Simulation summary

formula, symmetry, system, observed, functional, remark, result
Hg2SiTe4, No. 82, -, "a = 6.047, c = 12.012 Å (293 K, powder X-ray diffraction)", r²SCAN, -, length of lattice vector a 6.139 Å; c lattice constant 12.27 Å
Zn3Pt2La, No. 191, "Ni_{Zn}, substituted fraction x = 1/18", -, r²SCAN, -, length of lattice vector a 5.440 Å; c lattice constant 4.217 Å; mean distance between the dopant and its 8 nearest neighbours 2.634 Å; lattice volume change on a per-atom basis -0.711 %
Rh3ScSi7, No. 167, "Pb_{Si} (9-fold site), substituted fraction x = 1/28", -, rev-vdW-DF2, doubtful: it includes the strain energy of another functional's geometry, substitution energy 2.66 eV
Ni5Pt2, No. 139, -, -, LDA, -, magnetic moment 0.52 μB per atom
Ta6Nb5, C2/m, -, -, r²SCAN, -, minimum atomic pair distance r_min 2.800 Å
Ca3LaY3Te8, R-3m, "W substituting for Y, 1 in 6", -, r²SCAN, -, mean density of states in a window of roughly ±0.4 eV centred on EF 0.366 states/eV per atom
Pt9Ti2Zr, No. 123, "neutral Vac_{Pt} (site 3 of 4), 24-atom simulation cell, with respect to the elemental phases", -, TM, doubtful: it includes the strain energy of another functional's geometry, formation energy 2.73 eV
SiSb4Te7, No. 164, -, -, r2SCAN+rVV10, -, calculated largest gap near EF 0.297 eV; calculated HOMO-LUMO gap 0.297 eV
SrScPt2Zn, I-4m2, "neutral Pt interstitial, 25-atom cell, from the pure elements", -, r²SCAN, -, formation energy 0.99 eV
AsAgSe2, No. 166, -, "AsAgSe2 (rocksalt (B1), Fm-3m): band gap 0.9 eV", r2SCAN+D3(BJ), doubtful: the gap is so narrow that the bands may be crossed or inverted, calculated bandgap 0.05 eV
VLiRb2S4, No. 70, "Ti_{V}, substituted fraction x = 1/4", -, GGA-PBEsol, -, substitution energy 0.19 eV
ScTaAl4, F-43m, "neutral Ta vacancy, 24-atom cell, from the pure elements", -, HSE, doubtful: it includes the strain energy of another functional's geometry, formation energy 1.84 eV
Zr5C4N, No. 12, "neutral Vac_{Zr} (site 1 of 3), simulation box of 30 atoms", -, LDA, -, mean density of states in a window of roughly ±0.4 eV centred on EF 0.335 states/eV per atom
AlB3P3As, No. 6, "Si_{As}, substituted fraction x = 1/8", -, r²SCAN, -, calculated largest gap near EF 0.343 eV; calculated HOMO-LUMO gap 0.000 eV
In6Al2P5As3, P1, -, -, r²SCAN, -, length of lattice vector a 4.144 Å; unit-cell edge length b 7.184 Å; c lattice constant 14.40 Å
Ga2RuCa, No. 166, -, -, r2SCAN+rVV10, -, mean density of states in a window of roughly ±0.4 eV centred on EF 0.454 states/eV per atom
Zn7Pt4Ca3, No. 2, "Cd_{Ca} (18-fold site), substituted fraction x = 1/6", -, r2SCAN+SOC, -, mean density of states in a window of roughly ±0.4 eV centred on EF 0.365 states/eV per atom
ThNF, No. 166, -, band gap 3.0 eV (approximate experimental value), HSE, -, "calculated direct gap Eg,dir 3.272 eV"
RhCuSrSb2 (100), No. 129, t_film = 4.5 Å, -, r²SCAN, doubtful, electron work function 3.47 eV
Cd4Mg2S4TeSe, No. 8, -, -, GGA-PBEsol, -, formation enthalpy -0.78 eV per atom
Ba3Na3AsSb2, No. 189, -, -, PET-MAD-S 1.6 (machine-learned potential), -, isotropic shear modulus μ (Hill approximation) 19.69 GPa; Hill-averaged Young's modulus 48.00 GPa; C11 48.76 GPa; C12 15.66 GPa; C13 17.04 GPa; C33 60.39 GPa
AlK2F6, -, "(10-10) slab, around 10 Å in thickness, indices relative to the ordered structure's axes", -, HSE12, -, mean density of states in a window of roughly ±0.2 eV centred on EF 0.490 states/eV per atom
TiHfI6, No. 162, "neutral Vac_{I}, simulation box of 24 atoms", -, LDA, -, mean density of states in a window of roughly ±0.4 eV centred on EF 0.571 states/eV per atom; spin polarisation near the Fermi level 58.67 %; total spin moment ms of the cell 3.006 μB; maximum local spin moment 1.243 μB
Cd3S2Te (11-20), No. 156, t_film = 8.5 Å, -, HISS+SOC, -, electron affinity (EA) 3.80 eV